| Crystal | Space group | System | Method | Remark | Result | experiment |
|---|---|---|---|---|---|---|
| ordered Hf0.5Ti0.5Ru | P4/mmm, No. 123 | - | DFT (r2SCAN) | - | minimum over directions of the r2SCAN phonon-limited resistivity ρ at room temperature 5.32 μΩ·cm; ρ_max/ρ_min over crystal directions in r2SCAN 1.03; Ziman resistivity ρe-ph at T = 77 K (r²SCAN) 0.62 μΩ·cm; temperature coefficient of the phonon-limited resistivity at room temperature in r2SCAN 0.38 % per K; Drude relaxation time at room temperature 46.4 fs; unscreened plasma frequency ωp from the r²SCAN functional 4.41 eV | - |
| IClO4 | C2/c | - | r²SCAN+D4 | - | calculated density 3.26 g/cm³; energy above the convex hull of competing phases 332 meV/atom | - |
| cesium tin chloride CsSnCl3 | P63/mmc, No. 194 | - | hybrid DFT (HSE06) | - | theoretical Eg 3.0 eV | CsSnCl3 (cubic perovskite, Pm-3m): band gap 2.83 eV (powder, 300 K, UV-visible diffuse reflectance) |
| beta-InCl | Cmcm | - | r²SCAN+rVV10 | - | volume per atom 32 Å³ per atom | InCl (P213): volume 29.56 Å³/atom (diffraction) |
| rubidium copper bromide RbCu2Br3 | Cmcm, No. 63 | - | r²SCAN+rVV10 | without LO-TO splitting | ω_max(Γ) 218 cm^-1 | - |
| thorium palladium germanide Th2Pd3Ge4 | Cmcm, No. 63 | - | PBEsol, quasi-harmonic to first order | - | mean linear thermal expansivity at room temperature calculated with the PBEsol functional 10.8 ppm/K; linear thermal expansivity α averaged from 300 K to 1000 K using the PBEsol functional 11.3 ppm/K; average Grüneisen parameter at room temperature (PBEsol) 2.10; αV BT (300 K, PBEsol) 4.38 MPa/K | - |
| rock-salt TiN | Fm-3m | element: N | PBEsol, harmonic | - | softest optical mode frequency at q = 0 in GGA-PBEsol (negative if unstable) 535 cm^-1; highest Γ-point phonon frequency without LO-TO splitting (PBEsol) 535 cm^-1; minimum phonon wavenumber over wave vectors that double the unit cell (DFT-PBEsol, negative when imaginary) 198 cm^-1; GGA-PBEsol frequency of the leading phonon instability (negative, 0 if absent) 0 cm^-1; ω_max (PBEsol phonons) 606 cm^-1; average phonon frequency (PBEsol) 400 cm^-1 | - |
| Ba3NTe | P63/mmc, No. 194 | - | DFT-PBE | - | minimum directional plasma frequency 2.59 eV; free-carrier plasma frequency along the direction where it is highest 2.68 eV; Fermi velocity (RMS average) 3.27 10⁵ m/s; resistivity–MFP product 24.5 10⁻¹⁶ Ω m²; resistivity times electron mean free path along the axis where the product is smallest 23.1 10⁻¹⁶ Ω m²; highest ρλ among the transport axes 25.3 10⁻¹⁶ Ω m² | - |
| Na2BeSbH | R3m | - | DFT (r2SCAN) | - | total magnetic moment per atom 0.0 μB/atom | - |
| NaReSiO6 | I-4 | - | DFT (r2SCAN) | - | calculated density 5.93 g/cm³; atomisation energy per atom 5.45 eV atom⁻¹ | - |
| intermetallic MoPt | P4/mmm, No. 123 | - | DFT (r2SCAN) | - | total magnetic moment per atom 0.0 μB/atom | - |
| cesium magnesium hydride Cs2MgH4 | I4/mmm, No. 139 | - | DD-RSH-CAM with spin-orbit coupling | - | offset of the lowest direct gap above the band gap calculated with DD-RSH-CAM 0.20 eV | - |